InTl2 [I4/mmm, #139]; SevenNet-l3i5 (machine-learned potential) (remark: without LO-TO splitting); highest Γ-point phonon frequency 68 cm-1
LaTi2Ga2 [I4/mmm, #139]; HSE06 (remark: doubtful; without LO-TO splitting); highest Γ-point phonon frequency 225 cm-1
H2AlBr5 [P1]; HSE06+D3 (remark: without LO-TO splitting); highest Γ-point phonon frequency 2520 cm-1
Pb4SSeTe2 [Pm, #6]; rVV10 (remark: without LO-TO splitting); highest Γ-point phonon frequency 178 cm-1
Ba2AlO3Cl [P4/nmm]; PBEsol (remark: without LO-TO splitting); highest Γ-point phonon frequency 688 cm-1
Mg2GeO4 [Fd-3m, #227], (001) biaxial strain, ε = +2%; r²SCAN (remark: without LO-TO splitting); highest Γ-point phonon frequency 749 cm-1; vs experiment: unstrained Mg2GeO4 (Fd-3m): highest zone-centre phonon 777 cm⁻¹ (powder, Raman)
Ca4SeTe3 [Cmmm, #65], -3% axial strain in the [010] direction; PBEsol (remark: without LO-TO splitting); highest Γ-point phonon frequency 251 cm-1
RhBr3 [C2/m, #12], at 2 GPa; PET-MAD-S 1.6+D3(BJ) (machine-learned potential) (remark: without LO-TO splitting); highest Γ-point phonon frequency 254 cm-1
MgCdSnS3 [P3m1], +0.5% biaxial strain in the (11-20) plane; PBEsol (remark: without LO-TO splitting); highest Γ-point phonon frequency 288 cm-1
LaAgOSe [P4/nmm, #129], +2% axial strain in the [001] direction; r2SCAN+D3(BJ)-ATM (remark: without LO-TO splitting); highest Γ-point phonon frequency 443 cm-1
NbNi5 [F-43m, #216], at 4 GPa; PBEsol (remark: without LO-TO splitting); highest Γ-point phonon frequency 475 cm-1
SrPt5 [P6/mmm], -2.4% biaxial strain in the (10-10) plane; CHGNet 0.3.0 (machine-learned potential) (remark: without LO-TO splitting); highest Γ-point phonon frequency 184 cm-1